Calculated properties

revPBE run on KScHf2O6 (Amm2) finished: volume per atom = 14 Å³/atom
MACE-MPA-0 (machine-learned potential) run on tetrataenite (NiFe), +1.2% (001) biaxial strain finished: volume per atom = 12 Å³/atom [expt.: unstrained NiFe (P4/mmm): volume 11.49 Å³/atom (diffraction)]
DFT (r2SCAN) run on Al3Ga2As3Sb2 (R3m, #160) finished: volume per atom = 25 Å³/atom
MACE-MPA-0 (machine-learned potential) run on SnSi4C5 (I-4m2, #119), -0.75% (001) biaxial strain finished: volume per atom = 11 Å³/atom